| compound | space group | system | theory | result | observed |
|---|---|---|---|---|---|
| In5N2AsSb2 | R3m, No. 160 | - | DFT-PBEsol | lattice constant a 4.048 Å; lattice constant c 52.25 Å; density 6.183 g/cm³; mean distance to the nearest neighbour 2.414 Å | - |
| Ga2Al4N3As3 | P3m1, No. 156 | - | DFT-r2SCAN | lattice constant a 3.561 Å; lattice constant c 17.70 Å; density 4.390 g/cm³; mean distance to the nearest neighbour 2.078 Å | - |
| SrMnGe | P4/nmm | -1% uniaxial strain along [001] | DFT-PBEsol | lattice constant a 3.978 Å; lattice constant c 8.947 Å; density 5.049 g/cm³; mean distance to the nearest neighbour 2.663 Å; shortest distance from Ge to its first shell of neighbours 2.421 Å; longest distance from Ge to its first shell of neighbours 2.421 Å | unstrained SrMnGe (P4/nmm): a = 4.381 Å (powder, neutron diffraction at low temperature) |
| YGaAl3N5 | Imm2, No. 44 | +1% biaxial strain in the (100) plane | DFT-r2SCAN | lattice constant a 3.211 Å; lattice constant b 3.261 Å; lattice constant c 23.14 Å; density 4.242 g/cm³; mean distance to the nearest neighbour 1.958 Å; shortest distance from Y to its first shell of neighbours 2.213 Å | - |
| Tl2HgSiSe4 | I-42m, No. 121 | at 1 GPa | DFT-HSE06 | lattice constant a 8.016 Å; lattice constant c 6.737 Å; density 7.314 g/cm³; mean distance to the nearest neighbour 2.597 Å; shortest distance from Hg to its first shell of neighbours 2.692 Å; longest distance from Hg to its first shell of neighbours 2.692 Å | Tl2HgSiSe4 (tetragonal, I-42m) at ambient pressure: a = 8.003, c = 6.688 Å, density 7.39 g/cm³ (X-ray density) |
| LaPdZnGe2 | I-4m2, No. 119 | -2% biaxial strain in the (110) plane | DFT-r2SCAN | lattice constant a 4.267 Å; lattice constant c 10.42 Å; density 7.990 g/cm³; mean distance to the nearest neighbour 2.647 Å; shortest distance from La to its first shell of neighbours 3.206 Å; longest distance from La to its first shell of neighbours 3.366 Å | - |
| half-Heusler CuMgBi | - | at 3 GPa | DFT-r2SCAN | lattice constant a 6.271 Å; density 7.995 g/cm³; mean distance to the nearest neighbour 2.715 Å | CuMgBi (cubic fluorite-like, F-43m) at ambient pressure: a = 6.256 Å |
| Cd3Zn3SeTe5 | P3m1, No. 156 | +1% uniaxial strain along [0001] | DFT-HSE06 | lattice constant a 4.418 Å; lattice constant c 22.20 Å; density 5.534 g/cm³; mean distance to the nearest neighbour 2.692 Å; shortest distance from Zn to its first shell of neighbours 2.486 Å; longest distance from Zn to its first shell of neighbours 2.701 Å | - |
| MnAl2Si | P63/mmc, No. 194 | - | DFT-r2SCAN | lattice constant a 3.970 Å; lattice constant c 7.945 Å; density 4.196 g/cm³; mean distance to the nearest neighbour 2.456 Å | - |
| Ga4As3Sb | P3m1, No. 156 | - | DFT-r2SCAN | lattice constant a 4.079 Å; lattice constant c 13.47 Å; density 5.351 g/cm³; mean distance to the nearest neighbour 2.480 Å | - |
| Fr2MoAgBr6 | Fm-3m, No. 225 | - | DFT-HSE06 | lattice constant a 11.05 Å; density 5.557 g/cm³; mean distance to the nearest neighbour 2.904 Å | - |
| PtAg3 | Pm-3m | at 8 GPa | DFT-r2SCAN | lattice constant a 3.984 Å; density 13.62 g/cm³; mean distance to the nearest neighbour 2.817 Å; shortest distance from Pt to its first shell of neighbours 2.817 Å; longest distance from Pt to its first shell of neighbours 2.817 Å; change in volume -4.956 % | - |
| MgCdO2 | R-3m, No. 166 | - | DFT-r2SCAN | lattice constant a 3.140 Å; lattice constant c 15.75 Å; density 6.248 g/cm³; mean distance to the nearest neighbour 2.192 Å; shortest distance from Cd to its first shell of neighbours 2.344 Å; longest distance from Cd to its first shell of neighbours 2.344 Å | - |
| Al2InGaPSb3 | Amm2, No. 38 | - | DFT-r2SCAN | lattice constant a 4.315 Å; lattice constant b 8.634 Å; lattice constant c 12.17 Å; density 4.650 g/cm³; mean distance to the nearest neighbour 2.583 Å | - |
| In7PAs6 | R3m, No. 160 | at 6 GPa | DFT-r2SCAN | lattice constant a 4.181 Å; lattice constant c 71.68 Å; density 5.896 g/cm³; mean distance to the nearest neighbour 2.554 Å; shortest distance from As to its first shell of neighbours 2.565 Å; longest distance from As to its first shell of neighbours 2.574 Å | - |
| SnGe3C2 | Cm, No. 8 | at 8 GPa | DFT-r2SCAN | lattice constant a 11.73 Å; lattice constant b 3.250 Å; lattice constant c 5.273 Å; density 6.489 g/cm³; mean distance to the nearest neighbour 1.872 Å; shortest distance from Ge to its first shell of neighbours 1.981 Å | - |
| Pd5Sn | C2/m, No. 12 | - | DFT-r2SCAN | lattice constant a 4.843 Å; lattice constant b 8.485 Å; lattice constant c 4.806 Å; density 11.55 g/cm³; mean distance to the nearest neighbour 2.787 Å; β of the conventional cell 108.6 ° | - |
| AlN (aluminum nitride) | Fm-3m, No. 225 | +0.8% uniaxial strain along [111] | DFT-r2SCAN | lattice constant a 4.043 Å; density 4.119 g/cm³; mean distance to the nearest neighbour 2.022 Å; shortest distance from Al to its first shell of neighbours 2.022 Å; longest distance from Al to its first shell of neighbours 2.022 Å; mean transverse strain -0.049 % | unstrained AlN (P63mc): density 3.3 g/cm³ (ceramic, 99% purity); unstrained AlN (rocksalt, Fm-3m): a = 4.04 Å |
| CaPb2Br6 | C2/m, No. 12 | - | r²SCAN+rVV10 | lattice constant a 17.48 Å; lattice constant b 4.350 Å; lattice constant c 7.878 Å; density 5.179 g/cm³; mean distance to the nearest neighbour 2.921 Å; β of the conventional cell 90.06 ° | - |
| InAu2Sb | Pm, No. 6 | -1.5% uniaxial strain along [010] | DFT-r2SCAN | lattice constant a 4.204 Å; lattice constant b 3.869 Å; lattice constant c 5.577 Å; density 11.86 g/cm³; mean distance to the nearest neighbour 2.801 Å; shortest distance from Sb to its first shell of neighbours 2.805 Å | - |
| Sn2GeSi | Pmm2, No. 25 | -1.5% uniaxial strain along [010] | DFT-r2SCAN | lattice constant a 4.245 Å; lattice constant b 4.233 Å; lattice constant c 6.148 Å; density 5.082 g/cm³; mean distance to the nearest neighbour 2.551 Å; shortest distance from Sn to its first shell of neighbours 2.594 Å | - |
| MgCdZn2O4 | I-4m2, No. 119 | +1% biaxial strain in the (001) plane | DFT-r2SCAN | lattice constant a 4.481 Å; lattice constant c 8.590 Å; density 6.381 g/cm³; mean distance to the nearest neighbour 2.102 Å; shortest distance from Cd to its first shell of neighbours 2.241 Å; longest distance from Cd to its first shell of neighbours 2.291 Å | - |
| LaRuNi | Imma, No. 74 | - | DFT-r2SCAN | lattice constant a 5.076 Å; lattice constant b 5.310 Å; lattice constant c 7.808 Å; density 9.427 g/cm³; mean distance to the nearest neighbour 2.736 Å | - |
| MgGeN2 | R3m | -0.5% uniaxial strain along [0001] | DFT-r2SCAN | lattice constant a 3.201 Å; lattice constant c 16.07 Å; density 4.363 g/cm³; mean distance to the nearest neighbour 1.872 Å; shortest distance from Ge to its first shell of neighbours 1.755 Å; longest distance from Ge to its first shell of neighbours 1.755 Å | unstrained MgGeN2 (Pna21): density 4.41 g/cm³ (X-ray density, X-ray powder diffraction) |